Relaxed structures from a DFT study of interstitial H in GaSb (F-43m)

They can include metastable forms, forms that only their symmetry keeps from distorting, and reference structures, such as a clean host or a free molecule. Many lattices were held, and may come from another functional.

A supercell with the defect (32 Ga, 1 H and 32 Sb atoms, charge -1), relaxed in r2SCAN:
65
Lattice="0 12.2716 0 -12.2716 0 0 0 0 12.2716" pbc="T T T"
Ga -0.002 6.166 0.029
Ga -6.106 12.264 0.026
Ga -0.02 12.252 0.038
Ga -6.208 6.064 0.097
Sb -7.844 4.426 1.361
Sb -1.538 4.6 1.533
Sb -4.624 7.646 1.534
Sb -7.671 10.732 1.533
Sb -1.573 10.701 1.528
Sb -10.786 1.483 1.622
Sb -4.613 1.557 1.563
Sb -10.712 7.662 1.566
Ga -6.208 3.163 2.997
Ga -9.106 6.064 2.997
Ga -3.068 0 3.062
Ga -0.004 3.094 3.099
Ga -3.069 6.14 3.072
Ga -6.131 9.201 3.073
Ga -0.002 9.206 3.062
Ga -9.176 12.266 3.099
Sb -1.536 1.533 4.605
Sb -7.641 1.559 4.594
Sb -10.713 4.632 4.593
Sb -4.625 4.602 4.579
Sb -7.668 7.647 4.582
Sb -1.527 7.673 4.606
Sb -10.739 10.736 4.605
Sb -4.599 10.744 4.605
Ga -12.258 0.013 6.145
Ga -6.143 -0.001 6.137
Ga -9.213 3.06 6.124
Ga -3.099 3.067 6.105
Ga -6.131 6.139 6.137
Ga -0.001 6.13 6.137
Ga -9.208 9.171 6.104
Ga -3.064 9.208 6.141
Sb -1.572 4.598 7.633
Sb -7.678 10.699 7.631
Sb -10.73 1.543 7.684
Sb -4.598 1.532 7.668
Sb -7.671 4.6 7.666
Sb -10.738 7.671 7.67
Sb -4.598 7.673 7.679
Sb -1.527 10.744 7.677
Ga -3.058 0.013 9.218
Ga -6.106 3.092 9.198
Ga -0.02 3.106 9.185
Ga -3.068 6.129 9.206
Ga -9.175 6.166 9.202
Ga -12.259 9.211 9.217
Ga -6.143 9.205 9.203
Ga -9.167 12.251 9.184
H -10.731 1.541 10.746
Sb -7.583 1.483 10.688
Sb -1.521 1.543 10.747
Sb -10.785 4.687 10.69
Sb -1.534 7.671 10.739
Sb -4.598 10.735 10.736
Sb -10.731 10.751 10.746
Sb -4.613 4.629 10.763
Sb -7.64 7.663 10.765
Ga -9.791 2.478 11.685
Ga -3.082 3.059 12.265
Ga -9.214 9.193 12.264
Ga -3.099 9.171 12.269

A supercell with the defect (108 Ga, 1 H and 108 Sb atoms, charge -1), relaxed in r2SCAN:
217
Lattice="0 18.4074 0 -18.4074 0 0 0 0 18.4074" pbc="T T T"
Ga -6.133 0.002 0.002
Ga -9.216 3.066 -0.001
Ga -6.138 6.135 0.004
Ga 0.001 6.171 0.028
Ga -15.34 9.196 -0.001
Ga -9.215 9.193 0.008
Ga -3.072 9.209 0
Ga -18.405 12.274 0.001
Ga -12.271 12.271 0.003
Ga -6.144 12.263 0.004
Ga -9.197 15.336 -0.001
Ga -3.086 15.321 0.003
Ga -12.237 18.402 0.025
Ga -0.011 18.396 0.041
Ga -12.336 6.072 0.105
Sb -13.972 4.437 1.376
Sb -4.6 1.536 1.538
Sb -7.676 4.602 1.536
Sb -1.532 4.601 1.533
Sb -10.747 7.659 1.536
Sb -4.601 7.67 1.536
Sb -13.804 10.733 1.535
Sb -7.676 10.729 1.536
Sb -1.531 10.735 1.535
Sb -16.872 13.807 1.538
Sb -10.736 13.806 1.536
Sb -4.614 13.793 1.537
Sb -1.564 16.844 1.536
Sb -13.807 16.873 1.533
Sb -7.672 16.877 1.536
Sb -16.914 1.491 1.625
Sb -10.75 1.56 1.563
Sb -16.844 7.664 1.566
Ga -12.333 3.171 3.004
Ga -15.236 6.076 3.005
Ga -15.31 -0.002 3.101
Ga -9.208 0.012 3.066
Ga -6.137 3.072 3.067
Ga -0.001 3.096 3.101
Ga -9.208 6.141 3.074
Ga -3.061 6.135 3.067
Ga -18.396 9.202 3.068
Ga -12.266 9.199 3.073
Ga -6.134 9.204 3.07
Ga -15.335 12.271 3.067
Ga -9.201 12.272 3.069
Ga -3.064 12.271 3.068
Ga -12.271 15.345 3.067
Ga -6.136 15.343 3.068
Ga -0.003 15.343 3.069
Ga -3.065 18.405 3.07
Sb -7.669 1.536 4.605
Sb -1.537 1.537 4.61
Sb -13.775 1.562 4.592
Sb -16.846 4.634 4.591
Sb -10.748 4.602 4.594
Sb -4.601 4.603 4.603
Sb -13.803 7.659 4.595
Sb -7.667 7.671 4.604
Sb -1.53 7.67 4.603
Sb -16.871 10.739 4.606
Sb -10.736 10.74 4.604
Sb -4.6 10.739 4.603
Sb -13.803 13.806 4.603
Sb -7.669 13.807 4.603
Sb -1.532 13.804 4.605
Sb -16.87 16.871 4.61
Sb -10.737 16.878 4.603
Sb -4.603 16.876 4.605
Ga -18.402 0.006 6.14
Ga -12.272 0.013 6.132
Ga -6.135 0.003 6.138
Ga -15.339 3.07 6.122
Ga -9.214 3.075 6.124
Ga -3.071 3.068 6.14
Ga -18.395 6.136 6.132
Ga -12.264 6.142 6.134
Ga -6.134 6.138 6.137
Ga -15.332 9.193 6.125
Ga -9.202 9.206 6.137
Ga -3.065 9.204 6.134
Ga -18.404 12.272 6.138
Ga -12.269 12.273 6.137
Ga -6.133 12.274 6.137
Ga -15.339 15.337 6.14
Ga -9.204 15.342 6.134
Ga -3.066 15.342 6.134
Sb -16.867 1.541 7.672
Sb -10.734 1.536 7.672
Sb -4.603 1.534 7.674
Sb -13.804 4.602 7.667
Sb -7.678 4.604 7.662
Sb -1.53 4.604 7.668
Sb -16.871 7.673 7.672
Sb -10.734 7.672 7.675
Sb -4.6 7.672 7.671
Sb -13.802 10.728 7.663
Sb -7.668 10.739 7.671
Sb -1.533 10.739 7.671
Sb -16.872 13.804 7.674
Sb -10.736 13.807 7.671
Sb -4.6 13.807 7.671
Sb -13.804 16.877 7.668
Sb -7.669 16.874 7.671
Sb -1.532 16.874 7.669
Ga -15.336 0.003 9.205
Ga -9.2 0.003 9.203
Ga -3.063 0.002 9.205
Ga -18.405 3.071 9.205
Ga -12.271 3.071 9.202
Ga -6.147 3.071 9.192
Ga -15.336 6.136 9.202
Ga -9.202 6.138 9.206
Ga -3.064 6.137 9.202
Ga -18.404 9.207 9.203
Ga -12.269 9.204 9.206
Ga -6.134 9.205 9.206
Ga -15.335 12.261 9.193
Ga -9.201 12.273 9.205
Ga -3.065 12.274 9.205
Ga -18.405 15.343 9.205
Ga -12.27 15.343 9.201
Ga -6.133 15.342 9.205
Sb -13.802 1.535 10.74
Sb -7.665 1.533 10.737
Sb -1.533 1.535 10.74
Sb -16.873 4.606 10.74
Sb -10.737 4.603 10.74
Sb -4.62 4.607 10.721
Sb -13.804 7.669 10.74
Sb -7.669 7.671 10.741
Sb -1.531 7.673 10.737
Sb -16.873 10.741 10.737
Sb -10.736 10.738 10.741
Sb -4.6 10.739 10.739
Sb -13.8 13.79 10.723
Sb -7.668 13.807 10.739
Sb -1.532 13.808 10.741
Sb -16.873 16.875 10.739
Sb -10.734 16.875 10.736
Sb -4.599 16.875 10.741
Ga -3.091 3.074 12.248
Ga -15.336 15.317 12.248
Ga -18.394 0.014 12.28
Ga -6.132 0.002 12.275
Ga -15.346 3.062 12.273
Ga -9.198 3.068 12.268
Ga -12.271 6.136 12.279
Ga -6.139 6.136 12.277
Ga -0.003 6.139 12.274
Ga -15.34 9.209 12.268
Ga -9.206 9.202 12.276
Ga -3.067 9.203 12.272
Ga -18.405 12.274 12.275
Ga -12.27 12.27 12.275
Ga -6.133 12.274 12.274
Ga -9.203 15.341 12.272
Ga -3.059 15.348 12.279
Ga -12.27 18.403 12.273
Sb -16.868 1.541 13.822
Sb -10.729 1.535 13.801
Sb -4.6 1.535 13.807
Sb -13.807 4.6 13.808
Sb -7.675 4.604 13.813
Sb -1.569 4.605 13.773
Sb -16.87 7.677 13.804
Sb -10.739 7.67 13.815
Sb -4.604 7.673 13.809
Sb -13.805 10.735 13.809
Sb -7.669 10.738 13.807
Sb -1.533 10.737 13.806
Sb -16.873 13.807 13.807
Sb -10.734 13.803 13.808
Sb -4.599 13.808 13.807
Sb -13.805 16.839 13.773
Sb -7.669 16.873 13.806
Sb -1.526 16.882 13.814
Ga -9.199 0.003 15.342
Ga -12.24 3.09 15.336
Ga -6.134 3.071 15.341
Ga -0.017 3.109 15.323
Ga -3.066 6.139 15.336
Ga -15.313 6.167 15.34
Ga -18.404 9.207 15.343
Ga -6.137 9.205 15.342
Ga -15.337 12.274 15.34
Ga -9.201 12.27 15.342
Ga -3.064 12.273 15.341
Ga -12.27 15.34 15.333
Ga -6.133 15.343 15.341
Ga -15.301 18.39 15.323
Ga -3.058 0.014 15.352
Ga -9.212 6.132 15.356
Ga -12.276 9.2 15.353
Ga -18.395 15.349 15.351
Sb -13.717 1.482 16.826
Sb -16.922 4.689 16.827
H -16.864 1.542 16.876
Sb -7.669 1.537 16.878
Sb -1.518 1.541 16.881
Sb -10.753 4.626 16.904
Sb -4.601 4.606 16.876
Sb -13.778 7.659 16.906
Sb -7.67 7.671 16.877
Sb -1.538 7.678 16.879
Sb -16.87 10.74 16.877
Sb -10.735 10.737 16.877
Sb -4.604 10.741 16.875
Sb -13.802 13.806 16.875
Sb -7.666 13.803 16.874
Sb -1.533 13.807 16.874
Sb -16.868 16.889 16.88
Sb -10.729 16.867 16.875
Sb -4.6 16.874 16.874
Ga -15.926 2.479 17.815
Ga -3.066 3.063 18.401
Ga -15.345 15.342 18.4

A supercell with the defect (32 Ga, 1 H and 32 Sb atoms, charge -1), relaxed in HSE06 with r2SCAN's correction to the forces for the k-mesh:
65
Lattice="0 12.2056 0 -12.2056 0 0 0 0 12.2056" pbc="T T T"
Ga -6.068 0.001 0.031
Ga 0.001 6.138 0.031
Ga -3.075 9.13 0.001
Ga -0.012 12.194 0.038
Ga -6.166 6.039 0.098
Sb -7.79 4.415 1.364
Sb -1.524 4.582 1.53
Sb -4.592 7.614 1.529
Sb -7.623 10.682 1.53
Sb -1.555 10.65 1.523
Sb -10.724 1.482 1.616
Sb -4.579 1.555 1.558
Sb -10.65 7.626 1.558
Ga -3.047 0.003 3.05
Ga -6.166 3.149 2.988
Ga -9.057 6.039 2.988
Ga -12.203 9.159 3.05
Ga -9.124 0.001 3.087
Ga 0.001 3.082 3.087
Ga -3.05 6.111 3.061
Ga -6.094 9.156 3.061
Sb -1.523 1.529 4.582
Sb -7.595 1.555 4.574
Sb -10.65 4.61 4.574
Sb -4.592 4.581 4.562
Sb -7.625 7.614 4.562
Sb -1.515 7.636 4.584
Sb -10.677 10.682 4.582
Sb -4.569 10.69 4.584
Ga -12.189 0.017 6.114
Ga -6.105 0.003 6.108
Ga -9.157 3.049 6.099
Ga -3.075 3.052 6.079
Ga -12.203 6.101 6.108
Ga -6.094 6.111 6.105
Ga -9.154 9.13 6.079
Ga -3.042 9.164 6.113
Sb -10.668 1.538 7.645
Sb -4.571 1.529 7.63
Sb -7.623 4.582 7.63
Sb -1.555 4.575 7.598
Sb -10.677 7.634 7.63
Sb -4.569 7.636 7.638
Sb -7.631 10.65 7.598
Sb -1.514 10.692 7.64
Ga -0.012 3.089 9.143
Ga -9.117 12.194 9.143
Ga -3.04 0.017 9.171
Ga -6.068 3.082 9.155
Ga -9.124 6.138 9.155
Ga -3.047 6.101 9.157
Ga -12.189 9.165 9.171
Ga -6.105 9.159 9.157
Sb -7.538 1.482 10.636
Sb -10.724 4.668 10.636
H -10.67 1.535 10.69
Sb -1.509 1.538 10.691
Sb -4.579 4.61 10.709
Sb -7.595 7.626 10.709
Sb -1.523 7.634 10.682
Sb -10.668 10.697 10.691
Sb -4.571 10.682 10.682
Ga -9.726 2.48 11.634
Ga -3.056 3.049 12.204
Ga -9.157 9.15 12.204

A supercell with the defect (32 Ga, 1 H and 32 Sb atoms, charge -1), relaxed in PBEsol with r2SCAN's correction to the forces for the k-mesh:
65
Lattice="0 12.2541 0 -12.2541 0 0 0 0 12.2541" pbc="T T T"
Ga -6.085 0 0.04
Ga 0 6.169 0.04
Ga -0.007 12.247 0.046
Ga -6.208 6.047 0.11
Sb -7.867 4.387 1.323
Sb -1.532 4.599 1.535
Sb -4.62 7.634 1.539
Sb -7.655 10.722 1.535
Sb -1.567 10.687 1.521
Sb -10.761 1.493 1.633
Sb -4.597 1.566 1.573
Sb -10.688 7.657 1.573
Ga -6.208 3.173 2.984
Ga -9.081 6.047 2.984
Ga -9.151 0 3.106
Ga -3.053 0.001 3.061
Ga 0 3.103 3.106
Ga -3.057 6.138 3.075
Ga -12.253 9.201 3.061
Ga -6.116 9.197 3.075
Sb -1.525 1.534 4.601
Sb -7.617 1.566 4.593
Sb -10.688 4.637 4.593
Sb -4.62 4.603 4.57
Sb -7.651 7.634 4.57
Sb -1.517 7.669 4.605
Sb -10.72 10.729 4.601
Sb -4.585 10.737 4.605
Ga -12.233 0.022 6.146
Ga -6.13 0.001 6.138
Ga -9.195 3.059 6.121
Ga -3.099 3.061 6.092
Ga -12.253 6.124 6.138
Ga -6.116 6.138 6.134
Ga -9.193 9.155 6.092
Ga -3.054 9.2 6.137
Sb -1.567 4.585 7.623
Sb -7.669 10.687 7.623
Sb -10.706 1.548 7.687
Sb -4.589 1.534 7.665
Sb -7.655 4.599 7.658
Sb -10.72 7.665 7.665
Sb -4.585 7.669 7.673
Sb -1.519 10.736 7.672
Ga -3.045 0.022 9.213
Ga -6.085 3.103 9.191
Ga -0.007 3.109 9.184
Ga -3.053 6.124 9.192
Ga -9.151 6.169 9.191
Ga -12.233 9.21 9.213
Ga -6.13 9.201 9.192
Ga -9.145 12.247 9.184
H -10.734 1.52 10.711
Sb -7.557 1.493 10.683
Sb -1.503 1.548 10.738
Sb -10.761 4.697 10.683
Sb -1.525 7.665 10.724
Sb -4.589 10.729 10.724
Sb -10.706 10.751 10.738
Sb -4.597 4.637 10.756
Sb -7.617 7.657 10.756
Ga -9.775 2.479 11.67
Ga -3.07 3.059 12.25
Ga -9.195 9.184 12.25
Ga -3.099 9.155 12.252
